DFT results

SrNb₁₅N₂₀ [Cm] / DFT (r2SCAN) / volume: 11.7 Å³/atom
karrooite (magnesium dititanate) [Cmcm] / r2SCAN+rVV10 / volume: 11.3 Å³/atom [experiment: volume 11.37 Å³/atom (diffraction)]
Cs₈CaMg₃(SeO₄)₈·24H₂O [P1̄] / DFT (r2SCAN) / volume: 12.6 Å³/atom
BiTiO3Cl [Pnma] / hybrid DFT (HSE06) / volume: 16.2 Å³/atom